PbCu2MgTe4 [I-42m] was studied in r2SCAN+rVV10, where its heat of formation equals -0.3 eV per atom.

AlGa3N3P [P3m1] was studied in SevenNet-0 (machine-learned potential), where its volume equals 14 Å³/atom.

Ag2MgGeSe4 [I-4] (uniaxial [100] strain of -0.8%) was studied in DFT-r2SCAN, where its strain energy equals 0.135 meV atom⁻¹ and its uniaxial stress (tension positive) equals -0.207 GPa.

InTaF6 [Fm-3m] was studied in SevenNet-l3i5 (machine-learned potential), where its C11 equals 38.96 GPa, its C12 equals 7.92 GPa and its C44 equals 0.13 GPa.

SnPbS2 [P63mc] was studied in rVV10 (remark: doubtful: it relaxed to a cell whose proportions differ from the given one's by over 8%), where its heat of formation equals -0.5 eV per atom.

Within r2SCAN+D3(BJ), monoclinic nitrogen dioxide (under 6 GPa) is found to have a lowest optical phonon frequency at Γ (imaginary shown as negative) of 76.92 1/cm.

CsLiGeF6 [P312] was studied in r2SCAN+D3(BJ), where its volume equals 17 Å³/atom.

Ge5S4Te [I-4m2] was studied in DFT-PBEsol, where its heat of formation equals 0.0 eV per atom.

Within TASK, rutile germania ((110) plane strained biaxially by +1%) is found to have a calculated band gap Eg of 2.9 eV. Experimentally, unstrained GeO2 (rutile, P42/mnm) has a band gap of 4.6 eV (single crystal, spectroscopic ellipsometry).

GaCsTe2 [C2] was studied in BLYP (remark: doubtful: it includes the strain energy of another functional's geometry), where its heat of formation equals -0.8 eV per atom.

Ca6S5Se [C2/m] (under 4 GPa) was studied in HISS, where its calculated band gap Eg equals 3.6 eV.

Within MACE-MPA-0 (machine-learned potential), BiScS2 [C2/c] (uniaxial [010] strain of -2.4%) (remark: without LO-TO splitting) is found to have a highest phonon wavenumber at q = 0 (without LO–TO splitting) of 332 1/cm.

Within BEEF-vdW, Au2NbCd [P4/mmm] is found to have a C13 of 92.52 GPa, a C33 of 137.4 GPa, a C44 of 47.30 GPa, a Voigt-Reuss-Hill Poisson ratio ν_VRH of 0.349, a polycrystalline longitudinal sound velocity of 3.470 km s⁻¹ and a vt (polycrystal) of 1.671 km s⁻¹.

AlPtNiMn [F-43m] was studied in WC, where its heat of formation equals -0.5 eV per atom.

Within DFT-r2SCAN, RuPdF6 [R-3] ((0001) plane strained biaxially by +0.5%) (remark: without LO-TO splitting) is found to have a highest phonon wavenumber at q = 0 (without LO–TO splitting) of 579 1/cm.

ZnIr2V [P4/mmm] was studied in DFT-PBEsol, where its heat of formation equals -0.4 eV per atom.

Within DFT-r2SCAN, GaAl3Ba2Se8 [Pm] is found to have an average bond length from Ga to its 4 closest atoms of 2.422 Å and an average bond length from Al to its 4 closest atoms of 2.403 Å.

gold monochloride [I41/amd] was studied in DFT-PBEsol, where its C13 equals 14.65 GPa, its C33 equals 39.39 GPa, its C44 equals 1.56 GPa, its Voigt-Reuss-Hill Poisson ratio ν_VRH equals 0.417, its polycrystalline longitudinal sound velocity equals 1.679 km s⁻¹ and its vt (polycrystal) equals 0.632 km s⁻¹.

Within DFT-PBEsol, TaAu [P4/nmm] (-1.2% uniaxial strain along [100]) (remark: without LO-TO splitting) is found to have a highest phonon wavenumber at q = 0 (without LO–TO splitting) of 184 1/cm.

Within DFT-r2SCAN, ordered Zr0.25Ti0.75N [I4/mmm] is found to have a DOS within ~0.2 eV of EF of 0.415 states/eV per atom.

Within PET-OMAD-S (machine-learned potential), Mg2SiGePSb3 [P1] is found to have a vt (polycrystal) of 2.187 km s⁻¹ and an elastic Debye temperature θD of 240.9 K.

Within BEEF-vdW, AsSb3Se3Te3 [Pm] is found to have a calculated Eg^dir of 0.367 eV.

Within DFT-PBEsol, ordered LiCl0.75Br0.25 [Pm-3m] ((001) plane strained biaxially by +2.4%) is found to have a lowest optical phonon frequency at Γ (imaginary shown as negative) of 72.58 1/cm.

Au2NiMo [P4mm] was studied in MS-B86bl (remark: doubtful: it includes the strain energy of another functional's geometry), where its heat of formation equals 0.0 eV per atom.